L21 CuNi2Sn was studied in PBE, where its DOS near EF (about ±0.2 eV) equals 0.560 states/eV per atom and its ⟨vF⟩ equals 6.088 10⁵ m/s.
rock-salt strontium selenide (space group Fm-3m, No. 225) was studied in r2SCAN, where its computed direct band gap equals 3.235 eV. In the lab, it shows a smallest direct gap of 4.47 eV (NaCl structure, 2 K, at X).
CrNb3S6 (space group P6322, No. 182) was studied in PBEsol (remark: doubtful), where its DOS near EF (about ±0.4 eV) equals 0.266 states/eV per atom.
PbZrN2 (space group P4/nmm) was studied in r2SCAN, where its conduction-band effective mass equals 0.24 mₑ.
Within LDA, Br6Cs2MgPb (space group Pmm2, No. 25) is found to have a D_calc of 4.761 g/cm³, an avg. NN distance rNN of 2.883 angstrom, an a-axis lattice constant of 5.571 angstrom, a lattice parameter b of 10.79 angstrom, a cell length c of 5.669 angstrom and a mean distance d_avg of the 3 nearest atoms from the Mg site of 2.530 angstrom.
elpasolite cesium sodium yttrium chloride (at 1.5 GPa) was studied in r2SCAN, where its volume per atom equals 29.1 Å³/atom. In the lab, Cs2NaYCl6 (Fm-3m) at ambient pressure shows a volume of 30.97 Å³/atom (diffraction).
Within r2SCAN, MnPtCuNi5 (space group Pmmm) is found to have a DOS near EF (about ±0.2 eV) of 0.829 states/eV per atom, a spin polarisation near the Fermi level of -60.54 % and a max. atomic spin moment ms of 3.687 Bohr magnetons.
NiRuSi4 (space group R-3m, No. 166) (at 1.5 GPa) was studied in PET-OMat-S (machine-learned potential), where its volume per atom equals 14.2 Å³/atom.